Computed values

| crystal | symmetry | system | method | calculated lowest direct bandgap [eV] | experimental value |
|---|---|---|---|---|---|
| MoSe3 | P21/m | - | mBJ | 0.303 | - |
| ZrGeO4 (zirconium germanate) | P4/nbm | - | DFT-PBEsol | 3.653 | - |
| ε-indium sulfide | - | - | DFT-PBEsol | 0.680 | In2S3 (β, I41/amd): smallest direct gap 2.03 eV (300 K, optical) |
| Au2BiS4Sb | Cc | [001] axis strained by +1.5%, remaining dimensions unchanged | PBEsol+D3 | 1.623 | - |
| NaSe2Y | R-3m | - | DFT-PBE | 2.780 | - |
| orthorhombic tridymite (SiO2) | C2221 | - | HSE06@PBE | 7.293 | SiO2 (P42/mnm): optical gap 8.75 eV (single crystal, 290 K, optical absorption threshold) |
| ordered Sn0.25Si0.75 | P3m1 | +3.6% [1-100] uniaxial strain | mBJ+SOC | 0.202 | - |
| Sr2CaHf2O7 | I4mm | on the lattice of Sr2CaTi2O7 | DFT-r2SCAN | 4.553 | - |